DFT results

* triclinic In$_{3}$GaS$_{2}$Te$_{4}$ (P1): LDA (remark: doubtful: it includes the strain energy of another functional's geometry) E$_{form}$ -0.34 eV atom⁻¹
* hexagonal Co$_{3}$N (P6$_{3}$22), -0.75% axial strain in the [0001] direction: MACE-MPA-0 (machine-learned potential) min. optical phonon freq. at Γ (imag. as negative) 107.6 cm⁻¹
* InGa3P2Bi2 (Pm): r2SCAN V/N 26.9 Å³ per atom
* tetragonal Ru$_{2}$PtIn (I4/mmm): r2SCAN density of states within about 0.2 eV of the Fermi energy 0.983 states/eV per atom, mean Fermi speed 3.028 10⁵ m/s, direction-averaged Drude plasma frequency 4.592 eV, unscreened plasma energy in the basal plane 4.760 eV, ρ × λ (directional average) 9.479 10⁻¹⁶ Ω m², (ρλ)_ab 8.655 10⁻¹⁶ Ω m²
* SrGeF (R-3m): r2SCAN (remark: doubtful) static relative permittivity 13.7
* tetragonal AlN (P4$_{2}$/mnm), -3% axial strain in the [110] direction: r2SCAN V/N 10.6 Å³ per atom [measured: unstrained AlN (P63mc): volume = 10.43 Å³/atom (diffraction)]
* monoclinic Al$_{2}$S$_{2}$ClBr (Cm), ε$_{biax}$ = +2.4% in the (010) plane, all other strains zero: rVV10 calculated VBM–CBM gap 3.14 eV
* thiogallate-type CdAl$_{2}$Se$_{4}$, in the MgAl$_{2}$Se$_{4}$ lattice: SOGGA static relative permittivity 9.3